First-principles data

Calculations on LiPtGa2 [Fm-3m] with GGA-PBEsol yield a mean atomic volume of 14 Å³ per atom. Experiment gives it a volume of 13.87 Å³/atom (diffraction).

With CHGNet 0.3.0 (machine-learned potential), we obtain for cubic perovskite BaNbO3 [Pm-3m] (+0.75% uniaxial strain along [110]) a mean atomic volume of 14 Å³ per atom. When unstrained BaNbO3 (Pm-3m) is measured, the volume is 13.18 Å³/atom (diffraction).

Calculations on AuAl2Bi2 [C2/c] (under uniaxial strain of +1% in the [001] direction) with GGA-PBEsol yield a mean atomic volume of 23 Å³ per atom.

With DFT-LDA, we obtain for Ge3S2Se [I4/mmm] a mean atomic volume of 20 Å³ per atom.